Computed values

compound & symmetry & system & functional & remark & result & measured \\
\hline
rhombohedral GeS2Sb2Te2 & R3m, No. 160 & neutral vacant S site (6-fold site), vs. pure elements, 28 atoms/cell & LDA & doubtful: it includes the strain energy of another functional's geometry & formation enthalpy 1.97 eV & - \\
Li2SbNbO6 & R-3 & - & HSE06@PBE & - & computed VBM–CBM gap 4.44 eV & - \\
ZrTiW2N2 & Amm2 & (010) surface, 14.1 Å film & PBE & doubtful: the cells may differ in a second way, such as a distortion that only some of them made, so their differences needn't come from the stated change & specific surface energy 2.03 J m⁻² & - \\
wurtzite InN & P63mc & (10-10) surface, 9.2 Å film & vdW-DF-C09 & - & electron affinity χ 4.71 eV & InN (P63mc): electron affinity = 5.8 eV (approximate) \\
tetragonal B2C2Y & P4/mbm, No. 127 & - & PBEsol & - & bulk modulus B 186 GPa & bulk modulus = 116 GPa (polycrystal) \\
trigonal Ir2Ru & P-3m1, No. 164 & (0001) face, film thickness 20.1 Å & PBEsol & - & DOS near E_F (about ±0.2 eV) 1.020 states/eV per atom & - \\
tetragonal Co2Fe3Ni & P4/mmm, No. 123 & (110) face, film thickness 6.0 Å & PBEsol & - & total magnetic moment per atom 2.09 Bohr magnetons per atom & - \\
SSeW & - & neutral vacant S site (site 2 of 3) in a sheet, vs. pure elements, 27 atoms/cell & PW91 & doubtful: it includes the strain energy of another functional's geometry & formation enthalpy 2.87 eV & - \\
cubic In3Te4 & Fd-3m, No. 227 & neutral vacant In site (4-fold site), 28 atoms/cell & PBE & doubtful & DOS near E_F (about ±0.4 eV) 0.159 states/eV per atom & - \\
monoclinic ordered Ga0.4Al0.6Sb & Cm, No. 8 & Sn dopant on a Sb site (site 1 of 5), substituted fraction x = 1/15 & PET-OMat-S (machine-learned potential) & - & substitution energy E_sub 0.58 eV & - \\
monoclinic ordered Cd0.6Hg0.2Zn0.2Se & Cm, No. 8 & - & HSE06@PBE & - & computed VBM–CBM gap 1.08 eV & - \\
rutile O2Ti & P42/mnm, No. 136 & (001) face, film thickness 4.4 Å & PBE & doubtful: it includes the strain energy of another functional's geometry & specific surface energy 1.91 J m⁻² & O2Ti (rutile, P42/mnm): mean surface energy = 2.2 J/m² (calorimetry) \\
monoclinic PdPtS2 & P2/m, No. 10 & (100) face, film thickness 21.4 Å & HSEsol & doubtful: the step to a band edge, which was taken from another method's bands, may not hold here & electron affinity χ 5.24 eV & - \\
beta-Ga2O3 & C2/m & (100) surface, 6.1 Å film & PBE0@PBE & - & computed VBM–CBM gap 4.46 eV & bulk Ga2O3 (β, C2/m): optical gap = 4.7 eV (single crystal, (100) face, UV transmission) \\
rhombohedral As2Nb3V3 & R32, No. 155 & - & PET-OMAD-S (machine-learned potential) & - & ΔE_f -0.38 eV per atom & - \\
orthorhombic ordered Sn0.2Ge0.8 & Imm2, No. 44 & - & MACE-MPA-0 (machine-learned potential) & - & arithmetic mean of the Voigt and Reuss shear moduli 29.78 GPa; Hill-averaged Young's modulus 76.90 GPa; VRH Poisson's ratio 0.291; empirical Vickers hardness estimate 4.497 GPa & - \\
CdTe & - & (110) face, film thickness 14.0 Å & PW91 & - & electron affinity χ 4.06 eV & CdTe (zinc blende, F-43m): electron affinity = 4.3 eV \\
tetragonal AlBIn2N4 & I-4, No. 82 & (100) face, film thickness 4.6 Å & revPBE+D3(BJ) & - & electron work function 3.98 eV & - \\
monoclinic ordered Pb3C2Sn0.5Ge0.5 & C2, No. 5 & - & PBE & - & ΔE_f 1.15 eV per atom & - \\
rhombohedral ordered MgSi0.5Ge0.5O3 & R3, No. 146 & - & PBE & doubtful & directional harmonic mean hole mass ⟨1/m_h*⟩⁻¹ 2.312 mₑ & - \\
tetragonal CuTi & P4/mmm, No. 123 & - & PET-MAD-S 1.6 (machine-learned potential) & doubtful: it relaxed to a cell whose proportions differ from the given one's by over 8% & ΔE_f -0.06 eV per atom & CuTi (P4/nmm): formation enthalpy = -19.2 kJ/mol (powder, high-temperature calorimetry) \\
trigonal GaIn2Sb3 & P3m1, No. 156 & (11-20) face, film thickness 6.8 Å & PBEsol & - & specific surface energy 0.48 J m⁻² & - \\
4H-CSi & P63mc, No. 186 & (10-10) face, slab thickness 5.4 Å, H-passivated & PBE0@PBE & - & electron affinity χ 1.21 eV & - \\
triclinic Ge3Si8Sn & P1, No. 1 & In dopant on a Si site (site 2 of 8), substituted fraction x = 1/16 & r2SCAN & - & lattice parameter a 3.924 Å; b-axis lattice constant 6.562 Å; lattice parameter c 10.57 Å; average distance from the dopant site to its 4 nearest neighbors 2.564 Å; change in cell volume per atom 2.260 % & - \\